Computed values

According to LDA, orthorhombic CdHg2S3 [C222] has a calculated bandgap of 0.0 eV.
According to PBEsol, monoclinic thorium titanate [C2/c] (+1% uniaxial strain along [010]) has a calculated lowest direct band-gap energy E_dir of 3.386 eV.
According to PBEsol, monoclinic ordered ZnS0.5Se0.5 [Cm] has a minimum distance from Zn to any other atom of 2.311 Å.
According to PBE, tetragonal ordered BaZr0.5Hf0.5O3 [P4/mmm] has a V/N of 15 A^3/atom.
At the rev-vdW-DF2 level, hexagonal boron monoarsenide [P63/mmc] (+0.5% biaxial strain in the (0001) plane) shows a frequency of the lowest Γ-point optical mode (negative values denote imaginary frequencies) of 26.62 cm⁻¹.
According to PET-OMat-S (machine-learned potential), delta-titanium(II) hydride [Fm-3m] (-0.75% biaxial strain in the (110) plane) has an elastic strain energy of 0.204 meV/atom and a ⟨σ∥⟩ (tension positive) of -0.420 GPa.
According to PBE, galena (lead monosulfide) (at 4 GPa) has a V/N of 25 A^3/atom. As measured, PbS (Fm-3m) at ambient pressure has a volume of 25.98 Å³/atom (200 K, diffraction).
According to GFN1-xTB (tight binding), orthorhombic B5P6Sc [Amm2] has a DOS within ~0.4 eV of EF of 0.636 states/eV per atom.
According to MACE-MPA-0 (machine-learned potential), monoclinic ordered Ge0.25Si0.75 [C2] (-3% biaxial strain in the (001) plane) has a V/N of 21 A^3/atom.
According to PBEsol, monoclinic HfMgO7Si2 [C2] has an electron effective mass of 0.63 m₀.
According to PBE, hexagonal Hf3N8Sn3 [P-6] (at 10 GPa) has a theoretical density of 7.725 g cm⁻³, an avg. NN distance rNN of 2.009 Å and a Hf-site bond length averaged over the 2 nearest neighbours of 1.995 Å.
According to PET-MAD-S 1.6 (machine-learned potential), tetragonal O5VW [I4mm] has a frequency of the lowest Γ-point optical mode (negative values denote imaginary frequencies) of -205.6 cm⁻¹.